When defect pyrochlore silver tantalate ((110) biaxial strain, ε = -1.2%) is calculated with r²SCAN, the volume is 13.9 Å³ per atom. Measurements on unstrained AgTaO3 (R3c) find a volume of 12.10 Å³/atom (diffraction).
When monoclinic Ge1 O8 Si2 Sn1 (C2) ((001) biaxial strain, ε = +2.4%) is calculated with MACE-MPA-0 (machine-learned potential), the volume is 17.4 Å³ per atom.
When tetragonal Ca1 Eu1 O6 Ti2 (P4/mmm) is calculated with MACE-MPA-0 (machine-learned potential), the volume is 12.0 Å³ per atom.
We ran PW91 on trigonal Hg2 S1 Te1 (P3m1) and found that its volume is 31.9 Å³ per atom.
We ran MEAM (force field) on hexagonal close-packed yttrium (under an applied pressure of 4.5 GPa) and found that its volume is 30.5 Å³ per atom. In the lab, Y (P63/mmc) at ambient pressure shows a volume of 33.18 Å³/atom (diffraction).
We ran GFN1-xTB (tight binding) on W (tungsten) ((001) biaxial strain, ε = +1%) and found that its volume is 17.2 Å³ per atom. As measured, unstrained W (Im-3m) has a volume of 15.85 Å³/atom (298 K, diffraction).
When orthorhombic N6 Ti1 Zr5 (Pmmm) ((001) biaxial strain, ε = -1%) is calculated with PET-OMat-S (machine-learned potential), the volume is 11.6 Å³ per atom.
When tetragonal Bi2 Cl1 O4 Y1 (P4/mmm) (+2.25% strain applied along the [001] axis) is calculated with PET-MAD-S 1.6 (machine-learned potential), the volume is 17.0 Å³ per atom. When unstrained Bi2 Cl1 O4 Y1 (P4/mmm) is measured, the volume is 16.46 Å³/atom (diffraction).